DFT results

Ag$_{3}$Cd$_{2}$F$_{7}$ (space group Cmc2$_{1}$) was studied in r2SCAN+rVV10, where its volume equals 14.5 Å³ per atom.
Within r2SCAN+rVV10, ZnAu$_{2}$F$_{8}$ (space group P2$_{1}$/c) is found to have a volume of 13.4 Å³ per atom. In the lab, it shows a volume of 14.07 Å³/atom (diffraction).
Within DFT-r2SCAN, Heusler Co2TiAl (space group Fm-3m) is found to have a volume of 12.3 Å³ per atom.
Within r2SCAN+rVV10, Ti3Zn2N (space group P4132) is found to have a volume of 13.1 Å³ per atom.
LuBi3Cu4W8O32 (space group P-1) was studied in DFT-HSE06, where its volume equals 13.3 Å³ per atom.
Within DFT-r2SCAN, olivine cobalt orthosilicate is found to have a volume of 10.4 Å³ per atom. In experiments on it, the volume is 10.57 Å³/atom (diffraction).
Within r2SCAN+rVV10, Nb$_{3}$Sb$_{5}$O$_{15}$ (space group Pnc2) is found to have a volume of 14.4 Å³ per atom.
Within DFT-r2SCAN, SrP$_{3}$ (space group C2/m) is found to have a volume of 22.4 Å³ per atom.
Within r2SCAN+rVV10, Tl3TaS4 (space group I-43m) is found to have a volume of 28.0 Å³ per atom. As measured, Tl3TaS4 (I-43m) has a volume of 28.20 Å³/atom (diffraction).
Rb$_{4}$OBr$_{2}$ (space group I4/mmm) was studied in r2SCAN+rVV10, where its volume equals 35.4 Å³ per atom. Experiment gives it a volume of 36.52 Å³/atom (diffraction).
olivine MgMnGeO$_{4}$ was studied in r2SCAN+U, where its volume equals 11.6 Å³ per atom.
Y$_{2}$CS (space group R$\bar{3}$m) was studied in DFT-r2SCAN, where its volume equals 19.1 Å³ per atom.
Within r2SCAN+rVV10, AgCu$_{16}$Mg$_{8}$Ge$_{7}$Te$_{32}$ (space group I$\bar{4}$2m) is found to have a volume of 28.0 Å³ per atom.
Within r2SCAN+rVV10, Sr$_{3}$WN$_{4}$ (space group P$\bar{4}$2$_{1}$c) is found to have a volume of 17.1 Å³ per atom.
Within DFT-r2SCAN, Li$_{3}$NiGa (space group R3m) is found to have a volume of 13.6 Å³ per atom.
Sc$_{2}$SeS$_{2}$ (space group Immm) was studied in r2SCAN+rVV10, where its volume equals 22.5 Å³ per atom.
Within DFT-r2SCAN, Pd$_{48}$SbP$_{15}$ (space group Cm) (without spin polarization) is found to have a volume of 14.8 Å³ per atom.
Within r2SCAN+rVV10, Ni$_{2}$SbTe (space group P$\bar{6}$m2) is found to have a volume of 17.5 Å³ per atom.
Within DFT-r2SCAN, Ba$_{4}$Sn$_{3}$O$_{10}$ (space group I4/mmm) (without spin polarization) is found to have a volume of 15.1 Å³ per atom.
Hf$_{4}$ON (space group P2/m) was studied in r2SCAN+rVV10, where its volume equals 15.1 Å³ per atom.
Within DFT-r2SCAN, Gd$_{10}$S$_{19}$ (space group P4$_{2}$/n) is found to have a volume of 21.0 Å³ per atom.
2H-copper gallium oxide was studied in DFT-r2SCAN, where its volume equals 10.9 Å³ per atom. When CuGaO2 (R-3m) is measured, the volume is 11.32 Å³/atom (diffraction).
Li$_{7}$W$_{5}$O$_{16}$ (space group P$\bar{1}$) was studied in r2SCAN+U, where its volume equals 11.1 Å³ per atom.
C2O3F2 (space group P212121) was studied in r2SCAN+rVV10, where its volume equals 12.2 Å³ per atom. Experiment gives it a volume of 13.26 Å³/atom (diffraction).